How well do first-principles methods describe Ti2O3 (R-3c)?

### Lattice constant c
| source | value | notes |
|---|---|---|
| DFT (LDA) | 13.78 Å | calculated |
| expt. | 13.61 Å | corundum, 300 K, diffraction |
| expt. | 13.642 Å | corundum, 298 K |
| expt. | 13.636 Å | 298 K |
| expt. | 13.63 Å | corundum type |

### Lattice constant a
| source | value | notes |
|---|---|---|
| DFT (LDA) | 4.999 Å | calculated |
| expt. | 5.16 Å | - |
| expt. | 5.15 Å | α-Al2O3 type |
| expt. | 5.155 Å | corundum |
| expt. | 5.149 Å | corundum, 298 K |

### Volume
| source | value | notes |
|---|---|---|
| DFT (r2SCAN) | 10.31 Å³/atom | calculated |
| PET-OMat-S (machine-learned potential) | 10.59 Å³/atom | calculated |
| PBEsol+D3(BJ) | 9.987 Å³/atom | calculated |
| PW91 | 10.52 Å³/atom | calculated |
| SevenNet-l3i5 (machine-learned potential) | 10.55 Å³/atom | calculated |
| GFN1-xTB (tight binding) | 9.47 Å³/atom | calculated |
| DFT (LDA) | 9.935 Å³/atom | calculated |
| PET-OMAD-S (machine-learned potential) | 10.16 Å³/atom | calculated |
| expt. | 10.53 Å³/atom | diffraction |
| expt. | 10.44 Å³/atom | diffraction |